trigonal Ce1 O6 Th2 (P$\bar{3}$m1); r2SCAN+SOC; r2SCAN gap with the coupling 2.07 eV
Zr4Ru3Ir (Pmmm); r²SCAN; shear modulus 72.0 GPa; Young's modulus 192 GPa; Poisson ratio 0.34; density 10.3 g/cm³; hydrostatic bulk modulus 195 GPa; universal anisotropy index 0.04
cubic In1 Ni2 Zn1 (Fm$\bar{3}$m); r²SCAN; bulk modulus 151 GPa
tetragonal Ba2 Ir1 N1 (P4/mmm); r2SCAN+rVV10; mean Bader charge (Ba) 1.02 e; mean Bader charge (Ir) -0.69 e; mean Bader charge (N) -1.30 e
tetragonal Mn1 Ta3 (P4/mmm); r²SCAN; states at Fermi level with spin-orbit coupling 0.62 per eV per atom; cohesive energy with spin-orbit coupling 6.47 eV/atom
SiO2 (Cmc21); HSE; computed least direct gap 7.58 eV; computed band gap with spin-orbit coupling 7.58 eV [observed: SiO2 (P3221): optical gap = 8.5 eV (the onset of absorption, not the exciton's peak, at 80 K, by optical absorption, on a single crystal); SiO2 (P42/mnm): optical gap = 8.75 eV (single crystal, 290 K, optical absorption threshold)]
tetragonal O10 Pa4 Sr1 (I4/mmm); r²SCAN; energy of formation -3.84 eV per atom
orthorhombic As1 Li2 Na1 O4 (Pmn2$_{1}$); GW (G0W0@r2SCAN); computed least direct gap 7.93 eV; quasiparticle weight at valence top 0.79; quasiparticle weight at conduction bottom 0.86; computed band gap with spin-orbit coupling 7.80 eV; computed least direct gap with spin-orbit coupling 7.93 eV
cubic Mg1 Ru2 Ta1 (Fm$\bar{3}$m); r²SCAN; nearest neighbours (Mg–Ru) 2.69 Å; nearest neighbours (Ta–Ru) 2.69 Å
tetragonal Al2 Cu4 Mn1 Sc1 (P4/mmm); r²SCAN; absorption of a small sphere in water (400 to 700 nm) 19 μm²/μm³; absorption of a small sphere in water (700 to 1350 nm) 5.1 μm²/μm³
cubic Cd1 Hg2 La1 (Fm$\bar{3}$m); r²SCAN; interband ε2 (0.5 eV) 19; interband ε2 (0.75 eV) 42; interband ε2 (1 eV) 52; interband ε2 (1.25 eV) 40; interband ε2 (1.5 eV) 18; interband ε2 (2 eV) 8.2
triclinic C$_{24}$H$_{24}$N$_{2}$O$_{2}$ (P$\bar{1}$); HSE; computed band gap 4.28 eV
inverse spinel nickel manganite (Imma); r2SCAN+U; mean electron mass 0.99 electron masses
Ni3V2Se8 (Pbam); r2SCAN+SOC; valence spin splitting 0.00 meV; valence spin splitting coefficient α 0.00 eV Å; conduction spin splitting 0.00 meV; conduction spin splitting coefficient α 0.00 eV Å
rhombohedral Cu3 S3 Sc1 (R$\bar{3}$); r²SCAN; electron mass (in the ab plane) 1.3 m_e; electron mass (along c) 0.90 m_e
orthorhombic Fe2 Ge3 Rh1 Sc3 (Amm2); HSE; computed band gap 0.00 eV
Ni7B3 (P63mc); r²SCAN; plasma frequency 3.07 eV; rms Fermi velocity 2.56 ×10⁵ m/s; resistivity times mean free path 14.3 ×10⁻¹⁶ Ω m²; lowest plasma frequency 2.38 eV; highest plasma frequency 4.12 eV; resistivity times mean free path along best axis 8.47 ×10⁻¹⁶ Ω m²
C11H10Cl2N2O4 (P-1); r2SCAN+rVV10; electron density of states mass 7.8 m_e; effective density of conduction states at 300 K 5.5e+20 per cm³; distance to the next conduction band 0.06 eV; hole mass 11 m_e; hole density of states mass 11 m_e; effective density of valence states at 300 K 9.1e+20 per cm³
triclinic F4 N2 Sn1 (P$\bar{1}$); HSE; computed least direct gap 6.52 eV; computed band gap with spin-orbit coupling 6.03 eV; computed least direct gap with spin-orbit coupling 6.53 eV
tetragonal Ge3 Ni4 P1 Y2 (P4mm); r²SCAN; electrons per atom (filled shells, Ge 4p) 3.1; band centre from the Fermi level (filled shells, Ge 4p) -3.72 eV; electrons per atom (filled shells, P 3p) 3.8; band centre from the Fermi level (filled shells, P 3p) -4.85 eV
La3HfBi5 (P63/mcm); r2SCAN+rVV10; plasma frequency 2.96 eV; rms Fermi velocity 5.34 ×10⁵ m/s; resistivity times mean free path 38.5 ×10⁻¹⁶ Ω m²; lowest plasma frequency 1.68 eV; highest plasma frequency 4.54 eV; resistivity times mean free path along best axis 19.7 ×10⁻¹⁶ Ω m²
monoclinic C3 N1 O2 Zr6 (C2/m); r²SCAN; electrons per atom (filled shells, Zr 4d) 2.7; band centre from the Fermi level (filled shells, Zr 4d) -3.94 eV; electrons per atom (filled shells, C 2p) 3.3; band centre from the Fermi level (filled shells, C 2p) -3.68 eV; electrons per atom (filled shells, O 2p) 5.0; band centre from the Fermi level (filled shells, O 2p) -6.57 eV
SbP4O12 (P-1); r²SCAN; energy of formation -2.03 eV per atom
tetragonal Cr1 Ir2 Ti3 (P4/mmm); r²SCAN; reflectance (450 nm) 53 %; reflectance (550 nm) 55 %; reflectance (633 nm) 56 %; reflectance (650 nm) 56 %